First-principles data

Ra₄IrPt (space group R3̄m)
functional: r2SCAN meta-GGA
V/N: 48 A^3/atom

Cs2In3 (space group I4/mmm)
functional: r2SCAN+rVV10
V/N: 39 A^3/atom
experiment: Cs2In3 (I-4m2): volume = 39.42 Å³/atom (diffraction)

Al₃Ge₅Si₂As₂ (space group P3m1)
functional: r2SCAN meta-GGA
V/N: 22 A^3/atom

SiOTe (space group Cmc2₁)
functional: r2SCAN+rVV10
V/N: 24 A^3/atom

RbTlC4O4 (space group C2/m)
functional: r2SCAN meta-GGA
V/N: 18 A^3/atom

Cs₂CuInCl₆ (space group R3m)
functional: rev-vdW-DF2
V/N: 29 A^3/atom

Ca₂Cu (space group I4/mmm)
functional: r2SCAN meta-GGA
V/N: 28 A^3/atom

Tl₂BiIBr₄ (space group Pnma)
functional: r2SCAN+rVV10
V/N: 33 A^3/atom

Cu₂SbAsS₄ (space group P2₁/c)
functional: r2SCAN meta-GGA
V/N: 20 A^3/atom

Li₂InPb (space group Fm3̄m)
functional: r2SCAN meta-GGA
V/N: 21 A^3/atom

CaMg₄Tl₂Ge (space group P4/mmm)
functional: r2SCAN meta-GGA
V/N: 25 A^3/atom

Pd₂PtH₂ (space group Cmc2₁)
functional: r2SCAN meta-GGA
V/N: 11 A^3/atom

PmInTe₂ (space group R3̄m)
functional: r2SCAN meta-GGA
V/N: 35 A^3/atom

α-ZrNCl (space group Pmmn)
functional: r2SCAN+D4
V/N: 20 A^3/atom
experiment: ZrNCl (R-3m): volume = 17.29 Å³/atom (diffraction)

CaAgF3 (space group R-3)
functional: r2SCAN+rVV10
V/N: 15 A^3/atom

IrSb₂ (space group P2₁/c)
functional: r2SCAN meta-GGA
V/N: 22 A^3/atom